Computed values

helvite (Be3Mn4Si3O12S) was studied in r2SCAN+rVV10, where its enthalpy of formation equals -2.6 eV atom⁻¹.

orthorhombic yttrium orthoferrite in Pnma, orthorhombic was studied in vdW-DF-cx, where its volume equals 11 A^3/atom. Measurements on YFeO3 (Pnma) find a volume of 11.19 Å³/atom (diffraction).

Ba4Ag3Ge20 in Pm-3n, cubic was studied in DFT (r2SCAN), where its E_coh equals 3.79 eV atom⁻¹.

Mn7SiO12 in I4_1/acd, tetragonal was studied in vdW-DF-cx, where its m_spin(Mn) equals 3.88 μ_B.

Within rVV10, CuCd(SeO3)2 in P2_1/c, monoclinic is found to have a volume of 15 A^3/atom. Experimentally, it has a volume of 14.13 Å³/atom (293 K, diffraction).

spinel iron chromium sulfide in Fd-3m, cubic was studied in DFT (LDA), where its a-axis lattice constant equals 9.509 Å. In the lab, it shows a = 9.998 Å (spinel).

KSbSe2 in P-1, triclinic (r2SCAN+rVV10 optimized structure) was studied in B3LYP, where its theoretical energy band gap equals 2.5 eV.

Within MS2, half-Heusler titanium cobalt antimonide in F-43m, cubic is found to have a longitudinal acoustic velocity (vL) of 5.94 km s⁻¹, a transverse sound velocity of 3.35 km s⁻¹ and a T_Debye of 434 K. In the lab, TiCoSb (F-43m) shows a longitudinal speed of sound of 5.691 km/s (half-Heusler, ceramic), a transverse speed of sound of 3.23 km/s (half-Heusler, ceramic) and a Debye temperature of 417 K (half-Heusler, from elastic constants, sound velocity measurement).

Within AM05, oldhamite (calcium sulfide) is found to have an a-axis lattice constant of 5.650 Å. In the lab, it shows a = 5.68 Å (NaCl type, 298 K).

Within PBE+D3, KPb2Cl5 (potassium lead chloride) in P2_1/c, monoclinic (remark: it relaxed far from the starting structure) is found to have an incompressibility of 26 GPa.

millerite (nickel(II) sulfide) was studied in AM05, where its volume equals 13 A^3/atom. Experimentally, it has a volume of 14.02 Å³/atom (diffraction).

Within MS2, alpha-molybdenum trioxide is found to have a volume of 14 A^3/atom. In experiments on MoO3 (Pnma), the volume is 12.69 Å³/atom (diffraction).